DFT results

formula	space group	system	experimental value	method	remark	result
Cs₃Li₂I₅	Imm2, no. 44	-	-	PET-OMAD-S (machine-learned potential)	-	bulk modulus 12 GPa
W₂NbCN₂	Imm2, no. 44	-	-	rev-vdW-DF2	-	density of states within about 0.4 eV of the Fermi level 0.350 states/eV per atom
CsNaO2Cl	Cm	-	-	SevenNet-0 (machine-learned potential)	doubtful: it relaxed to a cell whose proportions differ from the given one's by over 8%	lowest optical phonon at the zone centre (negative if imaginary) 65.79 cm⁻¹
chalcopyrite silver thioaluminate	-	-1% [001] uniaxial strain	unstrained AgAlS2 (I-42d): volume 20.80 Å³/atom (diffraction)	PET-OMAD-S (machine-learned potential)	-	volume 20.6 Å³/atom
KIF₂	P6₃/mmc, no. 194	-	-	vdW-DF3-opt1	-	lowest optical phonon at the zone centre (negative if imaginary) -37.00 cm⁻¹
NaBaYWO₆	F4̄3m, no. 216	-	-	DD-PBE0	-	calculated smallest direct gap 4.345 eV
ScAuS₂	R3̄m, no. 166	-	-	PBEsol	-	volume 22.0 Å³/atom
Ni₃Pb	P6₃/mmc, no. 194	-	-	PBEsol+SOC	-	density of states within about 0.2 eV of the Fermi level 0.716 states/eV per atom
SrPb₂Te₃	P3̄m1, no. 164	-	-	HSE06	-	calculated smallest direct gap 1.727 eV
RuCuAl	P4/nmm, no. 129	-	-	MS-B86bl	-	formation energy -0.31 eV/atom
zirconium monosilicide	Cmcm, no. 63	-	-	r2SCAN	-	electron-phonon coupling constant λ 0.180; electrons' mean free path at 300 K 14.41 nm
AuCd-type MoPt	-	+0.5% [001] uniaxial strain	-	LAK	-	volume 15.7 Å³/atom